When the (101) Ru4PdSi5 surface [P4/mmm, #123] (slab thickness = 11.4 Å) is calculated with HSE06, the calculated energy gap is 0.00 eV.
We ran HISS on the (11-20) YTlSSe surface [P63mc, #186] (slab thickness = 10.1 Å) and found that its calculated energy gap is 2.63 eV.
When the (10-10) MnHfSb2 surface [P-3m1, #164] (slab thickness = 10.3 Å) is calculated with PBEsol, the calculated energy gap is 0.00 eV.
We ran HSEsol on BaSeS [Cmcm, #63] and found that its calculated energy gap is 1.80 eV.
When the (010) β-UCdO4 surface (slab thickness = 3.5 Å) is calculated with HSE06, the calculated energy gap is 3.81 eV.
We ran HSE06 on the (110) K2NaCrH6 surface [Fm-3m, #225] (slab thickness = 8.5 Å) and found that its calculated energy gap is 3.75 eV.
We ran HSE03 on Hf2TaGe6 [C222, #21] and found that its calculated energy gap is 0.00 eV.
When the (100) surface of Nb2Ir2In [P4/mbm] (3.8 Å film) is calculated with HSE06, the calculated energy gap is 0.00 eV.
When the (001) CaCo4Sn6 surface [I-42m, #121] (slab thickness = 9.3 Å) is calculated with PBEsol, the calculated energy gap is 0.00 eV.
When the (010) surface of SrPt2InSb [P21/m] (4.5 Å film) is calculated with HISS+SOC, the calculated energy gap is 0.00 eV.
When the (11-20) Co3NiCu2 surface [P-6m2, #187] (slab thickness = 7.4 Å) is calculated with r2SCAN, the calculated energy gap is 0.00 eV.
When the (100) Ru2CuO6 surface [P42/mnm, #136] (slab thickness = 4.5 Å) is calculated with r2SCAN, the calculated energy gap is 0.00 eV.
When ordered Cd0.5Hg0.5S [Fdd2, #43] is calculated with HSE06, the calculated energy gap is 1.25 eV.
We ran HSE03 on the (110) InSn3Se4 surface [P4/mmm, #123] (slab thickness = 11.8 Å) and found that its calculated energy gap is 0.00 eV.
We ran HSE12 on RuNi2Pt2Pd [I-4m2] and found that its calculated energy gap is 0.00 eV.
We ran HSE06 on the (100) NaBaAgSnSe4 surface [I-4, #82] (slab thickness = 11.1 Å) and found that its calculated energy gap is 2.30 eV.
When V5Al3 [I-4m2, #119] is calculated with HSE06, the calculated energy gap is 0.00 eV.
When BaMg5Au2 [Immm, #71] is calculated with LDA, the calculated energy gap is 0.00 eV.
We ran HSE06 on RhPdAs [P4/nmm] and found that its calculated energy gap is 0.00 eV.
When the (010) In3PSb2 surface [Cm, #8] (slab thickness = 20.1 Å) is calculated with WC, the calculated energy gap is 0.28 eV.
When ordered Sn0.25Ge0.5Si0.25O2 [P2/m, #10] is calculated with r2SCAN, the calculated energy gap is 2.64 eV.
When the (100) KNa2VO4 surface [I-42m, #121] (slab thickness = 11.5 Å) is calculated with vdW-DF-cx, the calculated energy gap is 3.59 eV.
We ran LDA on the (001) In2O3 surface [C2/m, #12] (slab thickness = 6.6 Å) and found that its calculated energy gap is 0.74 eV. In experiments on bulk In2O3 (cubic bixbyite, Ia-3), the band gap is 2.7 eV (single crystal, photoemission).
When Al4In2N5As [P1] is calculated with WC, the calculated energy gap is 1.16 eV.
When the (100) ordered CuIn0.5Al0.5Te2 surface [I-4, #82] (slab thickness = 12.2 Å) is calculated with HSE06, the calculated energy gap is 1.79 eV.
We ran HSE06 on the (11-20) surface of GdGa2 [P6/mmm] (6.3 Å film) and found that its calculated energy gap is 0.00 eV.
We ran PBEsol on AlVO4 [Cmcm, #63] and found that its calculated energy gap is 3.11 eV.
When La2Ru2Al [C2/c, #15] is calculated with TM, the calculated energy gap is 0.00 eV.
When Yb2GdIn3 [P-3m1, #164] is calculated with PBEsol+SOC (remark: 4f levels left out), the calculated energy gap is 0.00 eV.
When a (110) thin film of Sc2PdCu2 (approximately 12 Å thick, indexed in the unit cell of the ordered structure) is calculated with HSE06, the calculated energy gap is 0.00 eV.
When the (101) K2OsO2Cl4 surface [I4/mmm, #139] (slab thickness = 5.4 Å) is calculated with HSE06 (remark: doubtful: the cells may differ in a second way, such as a distortion that only some of them made, so their differences needn't come from the stated change), the calculated energy gap is 3.38 eV.
When the (11-20) BaSn2Te3 surface [P-3m1, #164] (slab thickness = 9.2 Å) is calculated with HSE06, the calculated energy gap is 1.60 eV.